{"compound": "MgCdZn4Se6", "space_group": "P3m1", "system": "-1.5% axial strain in the [1-100] direction", "method": "hybrid DFT (HSE06)", "computed smallest direct gap [eV]": 1.939, "hole mass (harmonic mean over directions) [m_e]": 0.466, "energy relative to the unstrained cell [meV/atom]": 1.245, "uniaxial stress, positive in tension [GPa]": -0.983}
{"compound": "Cd2Hg2STe3", "space_group": "P3m1", "system": "+0.5% biaxial strain in the (0001) plane", "method": "DFT (r2SCAN)", "lattice constant a [Å]": 4.554, "lattice constant c [Å]": 14.76, "density [g/cm³]": 6.520, "mean distance to the nearest neighbour [Å]": 2.737, "shortest distance from Hg to its first shell of neighbours [Å]": 2.706, "longest distance from Hg to its first shell of neighbours [Å]": 2.852}
{"compound": "In", "space_group": "Fm-3m", "method": "WC", "density of states within about 0.2 eV of the Fermi level [states/eV per atom]": 0.435, "mean Fermi velocity [10⁵ m/s]": 14.72}
{"compound": "C2N2S2Se", "space_group": "Pnma", "method": "r2SCAN+D3(BJ)", "hole mass (harmonic mean over directions) [m_e]": 2.256}
{"compound": "C5Ge4Si7", "space_group": "Pm", "method": "DFT (r2SCAN)", "volume [Å³ per atom]": 14.8}
{"compound": "C4H9NO4Se", "space_group": "Pc", "system": "at 3 GPa", "method": "DFT (r2SCAN)", "hole mass (harmonic mean over directions) [m_e]": 1.593}
{"compound": "Ni3Zn", "space_group": "I4/mmm", "method": "MS1", "remark": "doubtful: the average over energy may be far from the value at the Fermi level itself, and can even change the other way", "density of states within about 0.2 eV of the Fermi level [states/eV per atom]": 0.594}
{"compound": "In6N4PAs", "space_group": "P3m1", "system": "+2% equibiaxial strain in (0001)", "method": "DFT (r2SCAN)", "strain normal to the (0001) plane [%]": -1.544}
{"compound": "Fe8Al", "space_group": "I4/mmm", "method": "DFT (r2SCAN)", "remark": "doubtful", "energy of formation [eV per atom]": -0.07}
{"compound": "Ti5ZnSi2", "space_group": "I4/mmm", "method": "DFT (PBEsol)", "density of states within about 0.2 eV of the Fermi level [states/eV per atom]": 0.987}
{"compound": "Mn2AlIn", "space_group": "P4/mmm", "method": "DFT (LDA)", "energy of formation [eV per atom]": 0.14}
{"compound": "MnSe", "space_group": "P-3m1", "system": "(0001) in-plane biaxial strain of +2%, no out-of-plane cell relaxation", "method": "rev-vdW-DF2", "net moment [μB per atom]": 0.00}
{"compound": "MgBe3SeTe3", "space_group": "R3m", "method": "PET-MAD-S 1.6+D3(BJ) (machine-learned potential)", "energy of formation [eV per atom]": -0.69}
{"compound": "TiAl2", "space_group": "I41/amd", "system": "-0.75% biaxial strain in the (001) plane", "method": "EAM (force field)", "volume [Å³ per atom]": 16.5, "experimental value": "unstrained TiAl2 (Cmmm): volume = 16.09 Å³/atom (diffraction)"}
{"compound": "GaAs", "space_group": "P6_3/mmc", "method": "r2SCAN-L", "density of states within about 0.2 eV of the Fermi level [states/eV per atom]": 0.423, "mean Fermi velocity [10⁵ m/s]": 7.951}
{"compound": "Y5CoHg4", "space_group": "P4/mmm", "system": "at 1 GPa", "method": "DFT (r2SCAN)", "density of states within about 0.2 eV of the Fermi level [states/eV per atom]": 0.641, "spin polarisation near the Fermi level [%]": 1.75, "largest spin moment on one atom [μB]": 1.616}
{"compound": "K4Na2SbBi", "space_group": "P-6m2", "method": "DFT (r2SCAN)", "lowest optical phonon at the zone centre (negative if imaginary) [cm⁻¹]": 38.04}
{"compound": "Ti5ZnGa2", "space_group": "I4/mmm", "method": "DFT (PBEsol)", "volume [Å³ per atom]": 15.4}
{"compound": "K2MnGeF6", "space_group": "R-3", "method": "PBEsol+U+SOC", "net moment [μB per atom]": 0.50}
{"compound": "RuRh8", "space_group": "I4/mmm", "system": "+1% equibiaxial strain in (001)", "method": "GFN1-xTB (tight binding)", "energy relative to the unstrained cell [meV/atom]": 2.970, "mean in-plane stress, positive in tension [GPa]": 2.942}
{"compound": "SiO2", "space_group": "I41/amd", "method": "DFT (LDA)", "computed band gap [eV]": 6.06, "experimental value": "SiO2 (amorphous): band gap = 8.9 eV (approximate)"}
{"compound": "AlPTe2Se2", "space_group": "P1", "method": "hybrid DFT (HSE06)", "computed band gap [eV]": 1.42}
{"compound": "Hg3STe2", "space_group": "C2", "system": "C2 order with 38% unlike pairs", "method": "DFT (r2SCAN)", "volume [Å³ per atom]": 30.8}
{"compound": "Mn2B2Si", "space_group": "Cmmm", "method": "DFT (r2SCAN)", "density of states within about 0.2 eV of the Fermi level [states/eV per atom]": 0.381}
{"compound": "Li2LaNi", "space_group": "Cmcm", "system": "keeping the Mg2LaNi lattice", "method": "DFT (PBEsol)", "computed band gap [eV]": 0.00}
{"compound": "RuO4", "space_group": "C2/c", "system": "-1% equibiaxial strain in (001)", "method": "GW (G0W0 from r2SCAN)", "computed band gap [eV]": 4.79}
{"compound": "Cr3Co", "space_group": "Pm-3n", "method": "DFT (r2SCAN)", "net moment [μB per atom]": 0.69}
{"compound": "Sr3Pd3Ga2Sn", "space_group": "Ima2", "method": "optB88-vdW", "remark": "doubtful: it includes the strain energy of another functional's geometry", "energy of formation [eV per atom]": -0.63}
{"compound": "TaZnGa2", "space_group": "P4/mmm", "method": "DFT (PBEsol)", "energy of formation [eV per atom]": -0.11}
{"compound": "C4H10N12O8", "space_group": "C2/c", "system": "at 1.5 GPa", "method": "HSE06+D3(BJ)", "computed band gap [eV]": 4.21}
{"compound": "In2AgSb", "space_group": "Amm2", "method": "PET-OMat-S (machine-learned potential)", "shear modulus (Hill average) [GPa]": 8.85, "Young's modulus (Hill average) [GPa]": 24.71, "Poisson's ratio (Hill average)": 0.396, "longitudinal speed of sound in a polycrystal [km/s]": 2.855, "transverse speed of sound in a polycrystal [km/s]": 1.187, "elastic Debye temperature [K]": 128.2}
{"compound": "W6InSn", "space_group": "Pm-3", "method": "DFT (PBEsol)", "density of states within about 0.2 eV of the Fermi level [states/eV per atom]": 0.531}